Calculated properties

titanium monoaluminide (space group P4/nmm, no. 129), (100) slab, 8.4 Å film | PBEsol | vacuum work function: 3.94 eV
CoNiSi$_4$ (cobalt nickel silicide) (space group R$\bar{3}$m, no. 166), (11$\bar{2}$0) slab, 5.6 Å film | LDA | vacuum work function: 5.10 eV
TiMoN (titanium molybdenum nitride) (space group I4$_1$md, no. 109), (110) slab, 5.9 Å film | optB88-vdW | vacuum work function: 3.77 eV
ω-zirconium, (0001) slab, 8.4 Å film | PBE | vacuum work function: 3.42 eV [measured: Zr (phase not stated): work function 4.1 eV (polycrystal, Richardson value with fitted prefactor, thermionic emission)]
W$_2$MoSi$_6$ (tungsten molybdenum silicide) (space group C222, no. 21), (001) slab, 13.2 Å film | PBEsol | vacuum work function: 4.33 eV
CoNi$_2$Si$_6$ (cobalt nickel silicide) (space group Immm, no. 71), (100) slab, 3.8 Å film | vdW-DF-C09 | vacuum work function: 4.59 eV
Pt$_2$NiCd intermetallic (space group C2/m, no. 12), (010) slab, 4.1 Å film | PBE | vacuum work function: 4.59 eV
VCrMo2N4 (vanadium chromium molybdenum nitride) (space group P-3m1, #164), (11-20) surface plane, t_film = 7.0 Å | revPBE (remark: doubtful) | vacuum work function: 3.59 eV
TiNbRu$_2$ intermetallic (space group Fm$\bar{3}$m, no. 225), (110) slab, 4.4 Å film | PBEsol | vacuum work function: 4.42 eV
CuZnO2, (110) film, about 8 Å thick ({110} on the underlying tetragonal axes), with Mg for the outermost Cu | optB88-vdW (remark: doubtful: the run may have ended in a false, metastable or unconverged electronic or spin state) | vacuum work function: 4.07 eV
2H-TaS2 (space group P63/mmc), sheet, 2 layers | r²SCAN | vacuum work function: 6.08 eV [measured: TaS2 (P63/mmc): work function 5.6 eV]
AuPt intermetallic (space group P4/mmm, no. 123), (110) slab, 7.9 Å film | PBE | vacuum work function: 5.59 eV
ScTeCl, Si substituting for Sc in a sheet, under +1% of biaxial strain in its plane, 25% Si | RPBE (remark: doubtful) | vacuum work function: 4.72 eV
VTaTe$_4$ (vanadium tantalum telluride) (space group P2/m, no. 10), two-dimensional (2D) nanosheet, 1 layer | PBE | vacuum work function: 4.40 eV
HfWN$_2$ (hafnium tungsten nitride) (space group P$\bar{6}$m2, no. 187), (11$\bar{2}$0) slab, 5.9 Å film | PBEsol | vacuum work function: 2.55 eV
epsilon-FeSi (space group P213), (001) surface, 6.6 Å film | PBEsol (remark: doubtful) | vacuum work function: 4.57 eV
fcc elemental silver, (001) slab, 10.1 Å film | PBE | vacuum work function: 4.27 eV [measured: work function 4.64 eV (fcc, single crystal, (001) face)]
ruthenium diboride (space group Pmmn, no. 59), (100) slab, 5.7 Å film | rVV10 | vacuum work function: 5.22 eV
VMnP (vanadium manganese phosphide) (space group P4/nmm, no. 129), (100) slab, 3.5 Å film | PBE | vacuum work function: 4.33 eV
PtNiSi2 (space group Pmc21), (010) surface, 11.6 Å film | r2SCAN+SOC | vacuum work function: 4.72 eV
PtNi5 (space group C2/m), (100) surface, 18.4 Å film | PBEsol | vacuum work function: 5.23 eV
hcp Ru (space group P63/mmc), (0001) surface, 17.2 Å film | PBE | vacuum work function: 4.97 eV [measured: work function 5.4 eV ((0001) face)]
CaNi$_2$Si$_2$ (calcium nickel silicide) (space group I4/mmm, no. 139), (100) slab, 8.0 Å film | PBE | vacuum work function: 4.09 eV
CsCl-type SiRu (space group Pm$\bar{3}$m, no. 221), (110) slab, 6.2 Å film | revPBE | vacuum work function: 4.77 eV
CaMg intermetallic, thin film exposing the (11$\bar{2}$0) face, about 7 Å thick ({110} on the underlying cubic axes), with Li for the outermost Ca | LDA | vacuum work function: 3.35 eV
Ca$_2$AgSi (calcium silver silicide), thin film exposing the (010) face, about 8 Å thick (on the ordered crystal's own axes), with Hg for the outermost Ag | LDA | vacuum work function: 3.08 eV
fcc nickel, (001) slab, 6.9 Å film | PBEsol | vacuum work function: 5.02 eV [measured: work function 5.22 eV ((001) face)]
B2 RuTi (space group Pm-3m), (110) surface, 4.3 Å film | PBEsol | vacuum work function: 4.46 eV
Ba$_2$Sb (barium antimonide) (space group I4/mmm, no. 139), (100) slab, 7.9 Å film | LDA | vacuum work function: 1.54 eV
titanium monosilicide, thin film exposing the (010) face, about 7 Å thick, with Cu for the outermost Si | PBE | vacuum work function: 4.00 eV
Ir2NiSi6 (space group I4/mmm), (100) surface, 5.9 Å film | PBEsol | vacuum work function: 4.89 eV
WC-type niobium mononitride (space group P$\bar{6}$m2, no. 187), (11$\bar{2}$0) slab, 8.8 Å film | BLYP | vacuum work function: 3.83 eV [measured: NbN (phase not stated): work function 3.92 eV]